First-principles data

Within r²SCAN, ordered Sn0.0625Ge0.0625Si0.875 (P-42m) (+3% strain applied along the [001] axis) is found to have a volume of 21.3 Å^3/atom.
Within MS2, rocksalt ClNa (Fm-3m) is found to have a volume of 21.8 Å^3/atom. As measured, it has a volume of 22.42 Å³/atom (295 K, diffraction).
B2 NiGa (Pm-3m) (-3% biaxial strain in the (110) plane) was studied in SevenNet-0 (machine-learned potential), where its volume equals 12.1 Å^3/atom. When unstrained NiGa (Pm-3m) is measured, the volume is 12.09 Å³/atom (diffraction).
In2PAs (P3m1) was studied in CHGNet 0.3.0+D3(BJ) (machine-learned potential), where its volume equals 26.7 Å^3/atom.
Within Buckingham (force field), O2Ti (Pnma) (-1% isotropic strain within the (010) plane) (remark: doubtful: it relaxed to a cell whose proportions differ from the given one's by over 8%) is found to have a volume of 16.8 Å^3/atom. Experiment gives unstrained O2Ti (P42/mnm) a volume of 10.39 Å³/atom (diffraction).
Within PET-OMat-S (machine-learned potential), CSi7 (P3m1) is found to have a volume of 17.8 Å^3/atom.
Within LDA, AgBiPCl (Pm) (at 1.5 GPa) (remark: doubtful) is found to have a volume of 21.2 Å^3/atom.
Ba3CaSb2O (P4/mmm) was studied in GGA-PBEsol, where its volume equals 39.4 Å^3/atom.
ordered Sc0.5Ga0.5N (P3m1) (+4.5% isotropic strain within the (11-20) plane) was studied in MACE-MPA-0 (machine-learned potential), where its volume equals 13.9 Å^3/atom.
γ-CuI (starting from the zincblende phase) was studied in PBE+D3(BJ), where its volume equals 26.6 Å^3/atom. When it is measured, the volume is 27.74 Å³/atom (diffraction).
Within r²SCAN, Co2Ge2Th (P4/nmm) (↑↓↑↓ spin stacking of (110) planes) (remark: doubtful) is found to have a volume of 16.4 Å^3/atom.
hexagonal close-packed Pt was studied in r²SCAN+rVV10, where its volume equals 15.2 Å^3/atom. Experimentally, Pt (Fm-3m) has a volume of 15.09 Å³/atom (diffraction).